First-principles data

Within PET-OMAD-S (machine-learned potential), Hg$_2$Zn$_2$Se$_2$TeS [R3m, No. 160] is found to have an energy of formation of -0.36 eV/atom. Ti$_4$NbN$_5$ [R-3m, No. 166] was studied in revPBE (remark: doubtful: it includes the strain energy of another functional's geometry), where its energy of formation equals -1.40 eV/atom. ZrSnS$_2$Se$_2$ [P2/m, No. 10] was studied in PBE+D3(BJ), where its energy of formation equals -0.91 eV/atom. RuCoNiAl6 [P3m1] was studied in PET-OMat-S (machine-learned potential), where its energy of formation equals -0.35 eV/atom. Within PBE+D3(BJ), Ge2N2O [Imm2] (remark: doubtful: it includes the strain energy of another functional's geometry) is found to have an energy of formation of -0.50 eV/atom. Within rVV10, a sheet of B2CTe [R3m] (1 layer) is found to have an energy of formation of 0.86 eV/atom. A 2D sheet of TiSnS$_4$ [P2/m, No. 10] (1 layer thick) was studied in PET-MAD-S 1.6 (machine-learned potential) (remark: doubtful: it includes the strain energy of another functional's geometry), where its energy of formation equals -0.97 eV/atom. Within r2SCAN meta-GGA, a 2D sheet of SnGeBi$_4$Se$_8$ (remark: doubtful: it includes the strain energy of another functional's geometry) is found to have an energy of formation of -0.34 eV/atom. Within WC, InAlO$_3$ [Imma, No. 74] (remark: doubtful: it includes the strain energy of another functional's geometry) is found to have an energy of formation of -2.28 eV/atom. Sn3GeF8 [C2] was studied in r2SCAN+rVV10, where its energy of formation equals -2.38 eV/atom. Within DFT (PBE), HfTiSn2S8 [C2/m] is found to have an energy of formation of -0.85 eV/atom. Within PBE+D3(BJ), a 2D sheet of VSnSe$_4$ [P2/m, No. 10] (1 layer thick) is found to have an energy of formation of -0.33 eV/atom. Within DFT (PBE), GaAl5PSb4As [Pm] is found to have an energy of formation of -0.25 eV/atom. YSc$_2$N$_3$ [Pmmm, No. 47] was studied in DFT-LDA (remark: doubtful: it includes the strain energy of another functional's geometry), where its energy of formation equals -2.23 eV/atom. Cd$_2$HgZn$_2$S$_5$ [Cm, No. 8] was studied in DFT (PBEsol), where its energy of formation equals -0.60 eV/atom. MgZn$_3$O$_4$ [Amm2, No. 38] was studied in DFT-LDA, where its energy of formation equals -2.01 eV/atom. Within vdW-DF-cx, TaVN$_2$ [P321, No. 150] (remark: doubtful: it includes the strain energy of another functional's geometry) is found to have an energy of formation of -1.31 eV/atom. 2H-TaS2 [P63/mmc] was studied in r2SCAN+D3(BJ)-ATM, where its energy of formation equals -1.28 eV/atom. As measured, it has a formation enthalpy of -354 kJ/mol (powder, Kubaschewski's thermochemical tables). Zn$_4$Cd$_4$S$_4$Se$_3$Te [Pm, No. 6] was studied in r2SCAN+D4, where its energy of formation equals -0.80 eV/atom. Hf$_2$SSe$_2$Te [Pm, No. 6] was studied in r2SCAN+D3(BJ), where its energy of formation equals -1.49 eV/atom. Pd$_2$Pt$_4$Ge$_3$ [Amm2, No. 38] was studied in DFT (PBE) (remark: doubtful: it includes the strain energy of another functional's geometry), where its energy of formation equals -0.37 eV/atom. Within DFT (PBEsol), Sr$_2$ZrNbO$_6$ [P4/m, No. 83] is found to have an energy of formation of -3.14 eV/atom. Within SCAN, Hf3Ge4Si2 [C222] (remark: doubtful: it includes the strain energy of another functional's geometry) is found to have an energy of formation of -0.46 eV/atom. Within RPBE, ScCuTe$_2$ [P3m1, No. 156] (remark: doubtful: it includes the strain energy of another functional's geometry) is found to have an energy of formation of -0.69 eV/atom.